First-principles data

zinc-blende ZnS in F-43m, P substituting for S, 1 in 16 by r2SCAN → lattice constant a 5.390 Å, mean distance from the doped site to its 4 nearest neighbours 2.296 Å, change in volume per atom 0.378 %
BaPt2P in I41/amd, As substituting for P, 1 in 8 by r2SCAN → lattice constant a 5.248 Å, lattice constant c 15.30 Å, mean distance from the doped site to its 4 nearest neighbours 2.439 Å, change in volume per atom 0.690 %
Mn3Pd4Zn in I4/mmm by r2SCAN → lattice constant a 4.088 Å, lattice constant c 14.01 Å
Pd13Te3 in Fd-3m, #227 by r2SCAN → lattice constant a 12.79 Å; vs measured: a = 12.668 Å (diffraction)
WAl4 in P1, #1 by r2SCAN → lattice constant a 5.201 Å, lattice constant b 5.242 Å, lattice constant c 9.224 Å
Sr2TlInI6 in R3 by r2SCAN → lattice constant a 8.646 Å, lattice constant c 22.27 Å
ordered Mg1.5Zn0.5In in P4/mmm, #123 by r2SCAN → lattice constant a 3.148 Å, lattice constant c 12.67 Å, density 4.868 g/cm³, mean distance to the nearest neighbour 2.997 Å, shortest distance between two atoms 2.847 Å
Ti6TaIn5 in Cmmm, #65, Sn substitutional on In (site 1 of 3), 20% Sn-doped by r2SCAN → lattice constant a 4.221 Å, lattice constant b 12.90 Å, lattice constant c 8.290 Å, mean distance from the doped site to its 12 nearest neighbours 3.023 Å, change in volume per atom 0.503 %
Mg3ZnAl3 in P63/m, #176, Sn substitutional on Al, site fraction 1/12 by r2SCAN → lattice constant a 7.990 Å, lattice constant c 4.713 Å, mean distance from the doped site to its 12 nearest neighbours 3.014 Å, change in volume per atom 1.967 %
rhombohedral KNbO3 in R3m, Bi substituting for Nb, 1 in 7 by r2SCAN → lattice constant a 5.701 Å, lattice constant c 6.996 Å, mean distance from the doped site to its 6 nearest neighbours 2.091 Å, change in volume per atom 0.902 %
Ag3AsSe4 in P-43m, #215, Cl substitutional on Se, site fraction 1/16 by r2SCAN → lattice constant a 5.939 Å, mean distance from the doped site to its 4 nearest neighbours 2.804 Å, change in volume per atom 0.035 %
monoclinic InVO4 in C2/m, #12, Cd substitutional on In (site 1 of 2), site fraction 1/4 by HSE06 → lattice constant a 10.01 Å, lattice constant b 9.797 Å, lattice constant c 7.052 Å, mean distance from the doped site to its 6 nearest neighbours 2.304 Å, change in volume per atom 1.039 %
SrPd2GaSi in P4/nmm by r2SCAN → lattice constant a 4.336 Å, lattice constant c 10.18 Å
CsLi2Br3 in P-4m2, #115, Se substitutional on Br (4-fold site), site fraction 1/24 by HSE06 → lattice constant a 4.287 Å, lattice constant c 9.932 Å, mean distance from the doped site to its 4 nearest neighbours 2.591 Å, change in volume per atom 0.231 %
LaCuNiGe2 in Cmme, #67, Al substitutional on Ge (5-fold site), site fraction 1/12 by r2SCAN → lattice constant a 5.972 Å, lattice constant b 5.990 Å, lattice constant c 9.834 Å, mean distance from the doped site to its 5 nearest neighbours 2.502 Å, change in volume per atom 0.395 %
EuLaI4 in C2/c, Sr substituting for Eu, 1 in 4 by PBEsol → lattice constant a 10.06 Å, lattice constant b 14.52 Å, lattice constant c 7.449 Å, mean distance from the doped site to its 8 nearest neighbours 3.375 Å, change in volume per atom 0.641 %